{"formula": "Ga3 Pd2 Rh1 Y3", "sg": "No. 189", "xc": "MACE-MPA-0 (machine-learned potential)", "atomic volume [A^3/atom]": 20.0}
{"formula": "NbSe", "sg": "P-6m2", "xc": "SevenNet-l3i5 (machine-learned potential)", "atomic volume [A^3/atom]": 18.6}
{"formula": "Ag1 S3 Ta1", "sg": "No. 63", "xc": "PBEsol", "atomic volume [A^3/atom]": 17.9, "experimental value": "volume = 18.39 Å³/atom (diffraction)"}
{"formula": "Bi3 O12 Ra2 Sb1", "sg": "No. 5", "xc": "r2SCAN", "atomic volume [A^3/atom]": 17.8}
{"formula": "Au1 La1 Si1", "sg": "No. 187", "xc": "PET-OMat-S (machine-learned potential)", "atomic volume [A^3/atom]": 23.5}
{"formula": "Ga2 S1 Se1", "sg": "No. 8", "xc": "LDA", "atomic volume [A^3/atom]": 22.1}
{"formula": "Hf1 O8 Zr3", "sg": "No. 121", "xc": "LAK", "atomic volume [A^3/atom]": 11.6}
{"formula": "durangite (NaAlAsO4F)", "xc": "SevenNet-l3i5+D3(BJ) (machine-learned potential)", "atomic volume [A^3/atom]": 11.3, "experimental value": "volume = 10.93 Å³/atom (diffraction)"}
{"formula": "Fe3PtNi4", "sg": "Cmmm", "xc": "HSE06", "atomic volume [A^3/atom]": 12.1}
{"formula": "Al1 Co2 Nb2", "sg": "No. 12", "xc": "r2SCAN", "atomic volume [A^3/atom]": 14.2}
{"formula": "CoAlF6", "sg": "R-3", "xc": "PBEsol", "atomic volume [A^3/atom]": 11.6}
{"formula": "tetragonal zircon BiVO4", "sg": "I41/amd", "xc": "SevenNet-0 (machine-learned potential)", "atomic volume [A^3/atom]": 14.9, "experimental value": "volume = 14.63 Å³/atom (diffraction)"}
{"formula": "Al2 Co1 Cu1 Ru2", "sg": "No. 123", "xc": "r2SCAN", "atomic volume [A^3/atom]": 12.4}
{"formula": "Al2 As2 In6 P3 Sb3", "sg": "No. 8", "xc": "PBEsol", "atomic volume [A^3/atom]": 28.0}
{"formula": "Ga2Te5", "sg": "I4/m", "xc": "PET-MAD-S 1.6+D3(BJ) (machine-learned potential)", "atomic volume [A^3/atom]": 31.1}
{"formula": "Al2 Se4 Te1", "sg": "No. 87", "xc": "MS-B86bl", "atomic volume [A^3/atom]": 28.6}
{"formula": "Pb2 S3 Sn2 Te1", "sg": "No. 2", "xc": "PET-OMAD-S (machine-learned potential)", "atomic volume [A^3/atom]": 26.4}
{"formula": "Ru2Ge3", "sg": "I4/mmm", "xc": "PET-OMat-S (machine-learned potential)", "atomic volume [A^3/atom]": 14.9, "experimental value": "Ru2Ge3 (Pbcn): volume = 15.11 Å³/atom (diffraction)"}
{"formula": "Ag8 Sb1", "sg": "No. 139", "xc": "PBEsol", "atomic volume [A^3/atom]": 17.5}
{"formula": "Mo1 Si1 Zr1", "sg": "No. 62", "xc": "r2SCAN", "atomic volume [A^3/atom]": 16.9}
{"formula": "As1 Ga4 In1 P4", "sg": "No. 160", "xc": "r2SCAN+rVV10", "atomic volume [A^3/atom]": 21.6}
{"formula": "Cs1 H1 Na1 P1", "sg": "No. 156", "xc": "PBEsol", "atomic volume [A^3/atom]": 26.2}
{"formula": "Cd2 O1 S1", "sg": "No. 8", "xc": "MACE-MPA-0 (machine-learned potential)", "atomic volume [A^3/atom]": 21.0}
{"formula": "Ca1 P4", "sg": "No. 14", "xc": "r2SCAN", "atomic volume [A^3/atom]": 23.2}
{"formula": "Mo1 Ta3", "sg": "No. 225", "xc": "r2SCAN", "atomic volume [A^3/atom]": 17.4}
{"formula": "rhombohedral Sb", "sg": "R-3m", "xc": "HSE06", "atomic volume [A^3/atom]": 30.9, "experimental value": "volume = 30.14 Å³/atom (diffraction)"}
{"formula": "F1 Ga1 S1", "sg": "No. 160", "xc": "rVV10", "atomic volume [A^3/atom]": 19.4}
{"formula": "double perovskite LiLa2ReO6", "xc": "SevenNet-l3i5 (machine-learned potential)", "atomic volume [A^3/atom]": 12.9}
{"formula": "Al1 Mo4 W1", "sg": "No. 12", "xc": "PET-OMat-S (machine-learned potential)", "atomic volume [A^3/atom]": 15.7}
{"formula": "Ba1 Ir1 O1 S1", "sg": "No. 11", "xc": "MACE-MPA-0 (machine-learned potential)", "remark": "doubtful: it relaxed to a cell whose proportions differ from the given one's by over 8%", "atomic volume [A^3/atom]": 20.8}
{"formula": "Ti2CSn", "sg": "C2/m", "xc": "BEEF-vdW", "atomic volume [A^3/atom]": 15.3}
{"formula": "Al1 As1 Cd1 Se1", "sg": "No. 160", "xc": "PBEsol", "atomic volume [A^3/atom]": 25.2}